In the lab, NH6AsO4 (I-42d) shows a = 7.699 Å (298 K). Calculations on tetragonal ADA (ammonium dihydrogen arsenate) with LAK yield a cell length a of 7.623 Å and a length of lattice vector c of 7.614 Å.
As measured, NaCl (Fm-3m) has a band gap of 8.5 eV (rock-salt, approximate). With an optimally tuned hybrid, we obtain for sodium chloride (NaCl) (on the r2SCAN structure) a computed smallest direct band-gap energy E$_{g}$,dir of 9.06 eV.
When SnO2 (P42/mnm) is measured, the volume is 11.91 Å³/atom (diffraction). With AM05, we obtain for rutile tin dioxide a volume per atom of 12.2 Å³/atom.
In experiments on CdF2 (Fm-3m), the highest zone-centre phonon is 315 cm⁻¹ (300 K, Raman scattering). With revPBE+D3, we obtain for fluorite cadmium fluoride (remark: without LO-TO splitting) a highest optical phonon frequency at Γ of 292 cm⁻¹.
Calculations on monoclinic Re$_{4}$Si$_{7}$ [Cm, No. 8] with DFT-r2SCAN yield a cell length a of 23.144 Å, a length of lattice vector c of 8.282 Å and a ∠(a, c) of 92.84 deg.
Calculations on Sr2YTaO6 [P21/c] with r²SCAN0 yield a formation energy per atom of -3.50 eV per atom.
Experimentally, V2C (phase not stated) has a formation enthalpy of -147.5 kJ/mol (298 K). With SCAN, we obtain for zeta-Fe2N-type divanadium carbide a formation energy per atom of -0.56 eV per atom.
Measurements on Rb2CuCl4 (Cmce) find a = 15.534, b = 7.197, c = 7.187 Å (diffraction, on the paper's own axes). With r²SCAN+D4, we obtain for orthorhombic rubidium tetrachlorocuprate (Rb$_{2}$CuCl$_{4}$) [Cmce, No. 64] a cell length a of 15.625 Å, a lattice parameter b of 7.093 Å and a length of lattice vector c of 7.093 Å.